First-principles data

According to r²SCAN, TiMn₂ in Cmcm has a modulus of rigidity (G) of 87 GPa and a Young's modulus (Y) of 167 GPa. Experiment gives TiMn2 (P63/mmc) a Young's modulus of 217 GPa (micro-indentation at room temperature).
At the r2SCAN+D4 level, Bi₂PoTe₂ in R-3m shows a modulus of rigidity (G) of 17 GPa and a Young's modulus (Y) of 42 GPa.
At the r2SCAN+rVV10 level, ZnIn₂Sb₂Te in P3m1 shows a modulus of rigidity (G) of 19 GPa and a Young's modulus (Y) of 48 GPa.
According to r²SCAN, Mo₂(BO₃)F₃ in R32 has a modulus of rigidity (G) of 50 GPa and a Young's modulus (Y) of 133 GPa.
According to r²SCAN, Ba₄Os₃O₁₂ in R-3m has a modulus of rigidity (G) of 54 GPa and a Young's modulus (Y) of 141 GPa.
According to r²SCAN, VMo2N3 in Pmn21 has a modulus of rigidity (G) of 249.7 GPa and a Young's modulus (Y) of 606 GPa.
At the r2SCAN+rVV10 level, K₄LiBi₁₁Fe₁₂O₃₈ in F-43m shows a modulus of rigidity (G) of 18 GPa and a Young's modulus (Y) of 52 GPa.
According to r²SCAN, Na₂Hg₃Ge₂ in R-3m has a modulus of rigidity (G) of 5 GPa and a Young's modulus (Y) of 14 GPa.
According to r2SCAN+rVV10, TiMoO₄F₂ in Pc has a modulus of rigidity (G) of 46 GPa and a Young's modulus (Y) of 99 GPa.
At the r²SCAN level, BaPd₄Sn₁₂ in Im-3 shows a modulus of rigidity (G) of 13 GPa and a Young's modulus (Y) of 38 GPa.
According to r²SCAN, Mn₃PtS₆ in C2/m has a modulus of rigidity (G) of 27 GPa and a Young's modulus (Y) of 69 GPa.
According to r²SCAN, YThFe4B4 in P4/mmm has a modulus of rigidity (G) of 84 GPa and a Young's modulus (Y) of 213 GPa.
According to r²SCAN, W₂Mo₂Fe₃ in P6/mmm has a modulus of rigidity (G) of 84 GPa and a Young's modulus (Y) of 226 GPa.
At the r²SCAN level, Sr₃MnO₄ in Pmmm shows a modulus of rigidity (G) of 66 GPa and a Young's modulus (Y) of 164 GPa.
At the r²SCAN level, LiMgZnTa2N5 in Cc shows a modulus of rigidity (G) of 54 GPa and a Young's modulus (Y) of 139 GPa.
According to r²SCAN, Co₂MnO₅(OH) in Pmn2₁ has a modulus of rigidity (G) of 147 GPa and a Young's modulus (Y) of 362 GPa.